DFT results

zinc tungstate (P2/c) (on the r2SCAN structure) was studied in CAM-B3LYP, where its calculated band-gap energy equals 7.49 eV.
Experimentally, Ni2B (I4/mcm) has a volume of 8.82 Å³/atom (diffraction). Within DFT (PBE), dinickel boride (I4/mcm) is found to have a mean atomic volume of 8.8 A^3/atom.
Experiment gives TiB2 (P6/mmm) a = 3.03 Å (hexagonal). Within rVV10, AlB2-type titanium diboride (P6/mmm) is found to have a lattice parameter along the a axis of 3.032 Å and a c of 3.238 Å.
Within PBE+D3, C15 ScAl2 (Fd-3m) is found to have a mean atomic volume of 17.5 A^3/atom.
Measurements on BiSI (Pnma) find a band gap of 1.63 eV (band-edge photoluminescence peak at room temperature). Within LC-ωPBE, demicheleite-(I) (bismuth sulfoiodide) (on the r2SCAN+rVV10 structure) is found to have a calculated band-gap energy of 6.86 eV.
In the lab, K2O (Fm-3m) shows a volume of 22.22 Å³/atom (diffraction). Within vdW-DF3-opt2, antifluorite potassium oxide is found to have a mean atomic volume of 21.4 A^3/atom.
When Cu3CdTi4O12 (Im-3) is measured, a = 7.384 Å (ceramic). Within revPBE, Cu3CdTi4O12 (Im-3) is found to have a lattice parameter along the a axis of 7.501 Å.
Experiment gives TiAl3 (I4/mmm) a formation enthalpy of -0.38763 eV/atom (from fcc Al and alpha-Ti). D022 titanium trialuminide was studied in BLYP, where its ΔEf equals -0.39 eV/atom.
trigonal cesium nitrate was studied in revTPSS, where its calculated minimum direct band gap equals 3.66 eV.
Within DFT (PBE), chalcopyrite manganese germanium diarsenide (remark: in its own antiferromagnetic order) is found to have a net spin moment of 0.00 μB per atom.
When HfO2 (P21/c) is measured, the cohesive energy is 7.81 eV per atom (monoclinic, atomization enthalpy at 298 K, thermochemical cycle). Within RPA, m-hafnium oxide (on the r2SCAN structure) is found to have a cohesive energy of 7.53 eV/atom.
Experiment gives Mo2BC (Cmcm) a Young's modulus of 460 GPa (orthorhombic). molybdenum borocarbide (Cmcm) was studied in revTPSS, where its isotropic shear modulus equals 201 GPa, its E (polycrystalline average) equals 502 GPa, its isotropic Poisson's ratio equals 0.252, its elastic stiffness c11 equals 559 GPa, its elastic stiffness c12 equals 212 GPa and its elastic stiffness c13 equals 235 GPa.